DFT results

At the r²SCAN+rVV10 level, Zn3BeS4 (space group R3m) shows a lattice thermal conductivity κ_a at 300 K from r2SCAN BTE calculations of 21.20 W m-1 K-1, a κ_ph(300 K) parallel to b from the Peierls–Boltzmann equation at the r²SCAN level of 21.20 W m-1 K-1, a phonon thermal conductivity along the c axis at 300 K from r2SCAN Boltzmann transport calculations of 17.75 W m-1 K-1, a Λ_50 at 300 K (phonon BTE, r2SCAN) of 172.6 nm, an average lattice thermal conductivity κ_L at 300 K without isotope scattering (Boltzmann transport equation, r2SCAN) of 21.55 W m-1 K-1 and a relative weight of four-phonon processes in the scattering of heat-conducting phonons at 300 K (r2SCAN Boltzmann transport) of 12.3 %.
At the perturbation theory (r²SCAN) level, Bi₂TeS₂ (space group R-3m) (temperature: 600, bands: hse06, carriers: electrons, doping: 19) shows a high-frequency dielectric constant used as input to AMSET of 15.5.
According to r2SCAN, the ZrSc₄N₅(310) surface (space group I4/m) has a surface energy per unit area of 1.44 J/m^2.
At the r2SCAN level, FeY₂Si₂ (space group C2/m) shows a shear modulus of elasticity of 68 GPa and a Young's modulus of elasticity of 163 GPa.
At the r2SCAN level, L12 FePd3 (space group Pm-3m) shows an E_f of -0.15 eV atom⁻¹. When FePd3 (Pm-3m) is measured, the formation enthalpy is -63.99 kJ/mol (high-temperature direct synthesis calorimetry).
According to r²SCAN+rVV10, MgAg2Zn (space group Fm-3m) has a crystallographic density D_x of 7.78 g/cc, an energy above the lowest-energy combination of other phases of 3 meV atom⁻¹, a cohesive energy per atom of 2.59 eV atom⁻¹ and a density of states at the Fermi level of 0.25 per eV per atom.
At the HSE06 level, Zr₃Ba₄O₁₀ (space group I4/mmm) shows a cell volume per atom of 15.6 Å3/atom.
At the r2SCAN level, InCu₄Mg (space group F-43m) shows a net spin moment of 0.00 μB per atom.
At the r2SCAN level, CoMn₃Si (space group P2₁3) shows a calculated band gap of 0.00 eV.
At the r²SCAN+rVV10 level, the Bi₂CdBa(100) surface (space group I4/mmm) shows a surface energy per unit area of 0.65 J/m^2.
At the r2SCAN level, SnInCuSe₄ (space group Imma) shows a net spin moment of 0.00 μB per atom.
According to r²SCAN+rVV10, MgSrBaP₂ (space group Cmc2₁) has a cell volume per atom of 28.2 Å3/atom.
At the r²SCAN+rVV10 level, Ta₅Ge₃B (space group P6₃/mcm) shows an E_f of -0.53 eV atom⁻¹.
According to r2SCAN, gupeiite (Fe₃Si) has a ratio of the second-largest to the largest principal plasma energy of 1, a planar-surface α_s of 40 %, a visible light transmission (VLT) at 200 nm film thickness of 0.00 %, a plasmonic quality factor −ε_1/ε_2 at 555 nm of 0.28, a 555 nm reflectivity of 63 % and a reflectivity difference ΔR between polarisations at λ = 555 nm of 0 points.
At the r2SCAN level, chalcopyrite SnMgAs₂ shows a lattice thermal conductivity κ_a at 300 K from r2SCAN BTE calculations of 13.71 W m-1 K-1, a κ_ph(300 K) parallel to b from the Peierls–Boltzmann equation at the r²SCAN level of 13.71 W m-1 K-1, a phonon thermal conductivity along the c axis at 300 K from r2SCAN Boltzmann transport calculations of 14.44 W m-1 K-1, a Λ_50 at 300 K (phonon BTE, r2SCAN) of 292.4 nm, an average lattice thermal conductivity κ_L at 300 K without isotope scattering (Boltzmann transport equation, r2SCAN) of 14.23 W m-1 K-1 and a relative weight of four-phonon processes in the scattering of heat-conducting phonons at 300 K (r2SCAN Boltzmann transport) of 10.0 %.
According to r2SCAN, Co3In2S2 (space group R-3m) has a shear modulus of elasticity of 56 GPa and a Young's modulus of elasticity of 138 GPa.